InSb, (110) film, about 11 Å thick | PBE | E_vac − E_VBM: 4.44 eV
HfSiO₄ (100) (P4̄2₁m, no. 113), 6.7-Å-thick slab | PBE | E_vac − E_VBM: 7.76 eV
GaAs, (110) thin film, ≈10 Å thick, As → P substitution at the outermost As sites | PBEsol | E_vac − E_VBM: 5.12 eV
GaBP2 (P3m1), (11-20) surface, 5.2 Å film | PBEsol | E_vac − E_VBM: 5.34 eV
Li₂PdO₂ (010) (Immm, no. 71), 7.6-Å-thick slab | HSE06@PBE | E_vac − E_VBM: 5.46 eV
GaAlInP₃ (112̄0) (P3m1, no. 156), 5.9-Å-thick slab | PBE | E_vac − E_VBM: 5.47 eV
ε-GaSe, freestanding sheet, layer count 3 | LDA | E_vac − E_VBM: 5.52 eV [measured: GaSe (P-6m2): ionisation energy 5.4 eV (ultraviolet photoemission in ultrahigh vacuum)]
BAlN₂, (112̄0) thin film, slab thickness of about 9 Å, indexed in the ordered cell, Al atoms nearest the surface replaced with In | optB88-vdW | E_vac − E_VBM: 4.35 eV
ZrO₂ (100) (P4₂/nmc, no. 137), 9.0-Å-thick slab | LDA | E_vac − E_VBM: 5.47 eV
Bi₆Te₆Se₂S, freestanding sheet | LDA | E_vac − E_VBM: 5.69 eV
ZnSnO₃ (100) (C2/m, no. 12), 12.6-Å-thick slab | PBE | E_vac − E_VBM: 6.15 eV
tetragonal SrTiO₃ (100), 8.3-Å-thick slab | r2SCAN+D3(BJ)-ATM | E_vac − E_VBM: 6.43 eV [measured: SrTiO3 (cubic perovskite, Pm-3m): ionisation energy 7.5 eV ((001) face, photoelectron spectroscopy)]
Ge₄P₂BrCl, freestanding sheet | PW91 (remark: doubtful) | E_vac − E_VBM: 5.40 eV
rocksalt SrO (001) (Fm3̄m, no. 225), 15.6-Å-thick slab | HSE06 | E_vac − E_VBM: 4.55 eV
rhombohedral MoS₂, freestanding sheet, layer count 4 | PBE+D3(BJ) (remark: doubtful) | E_vac − E_VBM: 5.30 eV [measured: MoS2 (2H monolayer, P63/mmc): ionisation energy 6.02 eV (monolayer, UPS)]
ordered Sb₂S₁.₅Te₁.₅ (Cm, no. 8), freestanding sheet, layer count 2 | r2SCAN+rVV10 | E_vac − E_VBM: 5.01 eV